Cd2Zn (space group C2/m) / mTASK / theoretical energy gap 0.00 eV
FeB-type BMn (space group Pnma), (100) in-plane biaxial strain of -2% / r2SCAN+rVV10 / total magnetic moment per atom 1.04 μB/atom; vs lab value: unstrained BMn (Pnma): saturation moment per atom = 0.96 μB (0 K)
Cl6LiRbTe (space group P312) / DFT-HSE06 / formation enthalpy -1.23 eV per atom
3R-MoSe2 (space group R3m), ε = +1.5% along [1-100], all other strain components zero / GFN1-xTB (tight binding) (remark: without LO-TO splitting) / ω_max(Γ) 287 cm-1; vs lab value: MoSe2 (2H, P63/mmc): highest zone-centre phonon = 353 cm⁻¹ (few layers, film, 2 layers, 300 K, confocal Raman)
Ca4Mg2STe5 (space group C2/m) / DFT-PBEsol / formation enthalpy -1.43 eV per atom
CInNb2 (space group R3m) / PET-OMat-S (machine-learned potential) / lowest zone-center optical phonon frequency (negative if imaginary) 85.51 cm-1
CSnTi2 (space group R-3m) / DFT-r2SCAN / ρph(300 K) in the ab plane 16.64 μΩ-cm / ρph(300 K) along c 36.78 μΩ-cm / electron-phonon coupling constant λ 0.373 / mean free path le of conduction electrons at 300 K 6.302 nm
Ag2CuGeS4 (space group I-4), on the lattice of Ag2CuSiS4 / DFT-HSE06 / theoretical energy gap 0.00 eV
ZrZnSn2 (space group P4/mmm), on the lattice of ZrZnAl2 / PET-OMat-S (machine-learned potential) (remark: without LO-TO splitting) / ω_max(Γ) 268 cm-1
CdSe4Zn3 (space group R3m), at 3 gigapascals / Stillinger-Weber (force field) / lowest zone-center optical phonon frequency (negative if imaginary) 50.89 cm-1
HfV3S3Se5 (space group Pm) / rVV10 / atomic volume 21.1 Å³/atom
InLaNSc2 (space group P4/mmm) / AM05 / theoretical energy gap 0.00 eV
MnO3Si (space group R-3) / DFT-r2SCAN / lowest zone-center optical phonon frequency (negative if imaginary) 175.6 cm-1
Ca2N3V (space group C2/c) / DFT-r2SCAN (remark: without LO-TO splitting) / ω_max(Γ) 779 cm-1
half-Heusler AuScSn (space group F-43m) / PET-OMAD-S (machine-learned potential) / lattice thermal conductivity (κxx + κyy + κzz)/3 at 300 K 9.304 W/m-K / orientation-averaged phonon thermal conductivity at 300 K for isotopically pure material 9.376 W/m-K; vs lab value: thermal conductivity = 11 W/(m K) (polycrystal, 295 K, less the electrons' part, flash diffusivity with Dulong-Petit heat capacity)
AuC2SiV4 (space group P-6m2) / DFT-PBEsol (remark: doubtful: the average over energy may be far from the value at the Fermi level itself, and can even change the other way) / mean density of states in a window of roughly ±0.2 eV centred on EF 0.646 states/eV per atom
AgAl (space group Pm) / EAM (force field) / atomic volume 16.7 Å³/atom; vs lab value: AgAl (R-3m): volume = 17.18 Å³/atom (diffraction)
Ge2O8SiSn (space group Cmmm) / HISS+SOC / theoretical energy gap 5.13 eV
AgAl3NiPt (space group P4mm), fixed PtNiCuAl3 cell / DFT-HSE06 / theoretical energy gap 0.00 eV
Mg2HfO4 (space group C2/m), -0.75% biaxial strain in the (100) plane / DFT-HSE06 / theoretical minimum direct band gap 5.571 eV
BaPtWO6 (space group P312) / DFT-r2SCAN / theoretical minimum direct band gap 2.140 eV
Hf3ZrN2S2 (space group P3m1) / DFT-r2SCAN / atomic volume 14.5 Å³/atom
rhombohedral InSe / rVV10 / atomic volume 30.6 Å³/atom
AuCl2INaRb3 (space group Pm), [100]–[010] shear strain: +2.25% / DFT-r2SCAN (remark: without LO-TO splitting) / ω_max(Γ) 151 cm-1
GaLaZn (space group Imm2) / DFT-r2SCAN / atomic volume 22.5 Å³/atom
Li2O (space group P42/mnm), -1.5% axial strain in the [100] direction / DFT-PBEsol / lowest zone-center optical phonon frequency (negative if imaginary) 149.2 cm-1 / lattice thermal conductivity (κxx + κyy + κzz)/3 at 300 K 18.28 W/m-K / lattice contribution to the thermal conductivity normal to the c axis at 300 K 14.75 W/m-K / lattice thermal conductivity parallel to c (300 K) 25.32 W/m-K / orientation-averaged phonon thermal conductivity at 300 K for isotopically pure material 18.83 W/m-K
N3Y2Zr (space group P-3m1), at 16 gigapascals / r2SCAN+D3(BJ) / atomic volume 12.6 Å³/atom
FrOsF6 (space group R-3m) / DFT-r2SCAN / formation enthalpy -2.41 eV per atom
ZnLuGaSe2STe (space group P1) / DFT-PBEsol / average electron effective mass 0.48 m₀
N4NbTiW2 (space group Amm2) / DFT-r2SCAN / electron-phonon resistivity at 300 K 27.5 μΩ-cm
AlAsGa4P4 (space group Imm2), (010) in-plane biaxial strain of -0.8% / DFT-PBEsol / lowest zone-center optical phonon frequency (negative if imaginary) 66.92 cm-1
C2MgO6Pb (space group R-3), fixed BaMgC2O6 cell / DFT-r2SCAN / lowest zone-center optical phonon frequency (negative if imaginary) 74.70 cm-1